SrCaTeO5 (Cm, no. 8) / HSE06 hybrid DFT / calculated lowest direct bandgap 4.478 eV / hole conductivity effective mass (directional harmonic mean) 3.324 m₀
Au2HfSSe2 (C2/m) / HSE06 hybrid DFT / calculated lowest direct bandgap 1.299 eV / median photon energy hν for optical transitions 4.637 eV
Sr5N2Se2 (C2/m, no. 12), at 6 GPa / N12-SX / calculated lowest direct bandgap 2.014 eV
monoclinic ZrO2, +4.5% shear strain between [010] and [100] / evGW@r²SCAN / calculated lowest direct bandgap 5.918 eV; vs measured: unstrained ZrO2 (monoclinic, P21/c): smallest direct gap 5.3 eV (electron energy loss spectroscopy)
CrRuP (Pnma, no. 62) / LMBJ / calculated lowest direct bandgap 0.425 eV
Cu3VSe4 (Pmn21) / DFT (PBEsol) (remark: doubtful: the gap is so narrow that the bands may be crossed or inverted) / calculated lowest direct bandgap 0.327 eV
CaIn2CdCl6 (R3, no. 146) / MS2 / calculated lowest direct bandgap 3.729 eV
Ga6AlP6Sb (R3m) / r2SCAN meta-GGA / calculated lowest direct bandgap 0.241 eV
ordered Al0.75Ga0.25SF (P3m1, no. 156) / HSEsol / calculated lowest direct bandgap 4.974 eV / hole conductivity effective mass (directional harmonic mean) 2.007 m₀
La2AgAs2O (C2/m, no. 12) / r2SCAN meta-GGA / calculated lowest direct bandgap 0.384 eV
HgGaBr4 (P-1, no. 2) / GW (G0W0@PBE) / calculated lowest direct bandgap 4.258 eV
SnMg2F6 (P-62m, no. 189), +0.5% uniaxial strain along [0001] / PBE0@PBE / calculated lowest direct bandgap 6.218 eV